DFT results

At the DFT-PBEsol level, AgCuSn$_{2}$ (P$\bar{3}$m1) shows a volume of 20.4 Å³ per atom.

At the EAM (force field) level, CsCl-type cobalt aluminide (under biaxial strain of +1.6% in the (001) plane) shows a volume of 13.2 Å³ per atom.

At the rSCAN level, ordered Sc$_{0.5}$In$_{0.5}$N (P$\bar{4}$m2) shows a volume of 15.0 Å³ per atom.

According to PET-OMAD-S (machine-learned potential), rock-salt cesium iodide has a volume of 55.6 Å³ per atom. As measured, CsI (Pm-3m) has a volume of 47.62 Å³/atom (diffraction).

According to DFT-PBEsol, AlIn3P4 (P-43m) has a volume of 24.0 Å³ per atom.

According to DFT (r2SCAN), LiNiBC (P4/nmm) has a volume of 10.9 Å³ per atom.

At the r²SCAN+rVV10 level, antiperovskite Ca$_{3}$NGe shows a volume of 21.9 Å³ per atom. When it is measured, the volume is 21.53 Å³/atom (diffraction).

According to PET-MAD-S 1.6 (machine-learned potential), Lu (P63/mmc) has a volume of 28.1 Å³ per atom. In experiments on it, the volume is 29.69 Å³/atom (diffraction).

At the MACE-MPA-0 (machine-learned potential) level, Pt$_{2}$Al$_{3}$ (P$\bar{3}$m1) (under biaxial strain of +3% in the (0001) plane) shows a volume of 16.8 Å³ per atom.

According to DFT-PBEsol, Na4Br3Cl (Pm-3m) has a volume of 24.9 Å³ per atom.

At the rigid-ion Morse (force field) level, β-cristobalite silica (I$\bar{4}$2d) (P = 2 GPa) shows a volume of 14.8 Å³ per atom. Experiment gives SiO2 (P3221) at ambient pressure a volume of 12.57 Å³/atom (diffraction).

According to DFT-PBEsol, niobium phosphide (NbP) (I4$_{1}$md) (P = 12 GPa) has a volume of 14.7 Å³ per atom.

At the PET-OMAD-S (machine-learned potential) level, zinc-blende gallium antimonide (P = 2 GPa) shows a volume of 27.4 Å³ per atom.

According to DFT (r2SCAN), D022 vanadium trialuminide has a volume of 14.4 Å³ per atom.

At the DFT-PBEsol level, half-Heusler titanium cobalt antimonide shows a volume of 16.4 Å³ per atom.

According to PET-OMAD-S (machine-learned potential), ScNi$_{2}$Si$_{2}$ (Fmmm) has a volume of 13.6 Å³ per atom.

At the DFT (LDA) level, O3-NaScO$_{2}$ shows a volume of 11.1 Å³ per atom. Experimentally, it has a volume of 11.77 Å³/atom (diffraction).

At the DFT-PBEsol level, 2H-CuAlO2 (P63/mmc) shows a volume of 9.9 Å³ per atom. In the lab, it shows a volume of 9.99 Å³/atom (diffraction).

According to PET-MAD-S 1.6 (machine-learned potential), diyttrium carbide (Y$_{2}$C) (R$\bar{3}$m) has a volume of 23.5 Å³ per atom. Experimentally, it has a volume of 22.71 Å³/atom (diffraction).

At the rev-vdW-DF2 level, B1 yttrium monosulfide (under biaxial strain of +1.6% in the (001) plane) shows a volume of 21.4 Å³ per atom. Measurements on unstrained YS (Fm-3m) find a volume of 20.65 Å³/atom (diffraction).

At the PET-OMAD-S (machine-learned potential) level, rutile tin dioxide (P4$_{2}$/mnm) (P = 1.5 GPa) shows a volume of 12.1 Å³ per atom. Experimentally, SnO2 (P42/mnm) at ambient pressure has a volume of 11.97 Å³/atom (diffraction).

According to PBE+D3(BJ)+SOC, cubic calcium fluoride has a volume of 13.6 Å³ per atom. Experiment gives it a volume of 13.59 Å³/atom (298 K, diffraction).

At the DFT-PBEsol level, B2 YAu (Pm-3m) shows a volume of 22.3 Å³ per atom. Experiment gives it a volume of 22.54 Å³/atom (diffraction).

According to DFT-PBEsol, NaZnAs (P4/nmm) has a volume of 20.0 Å³ per atom.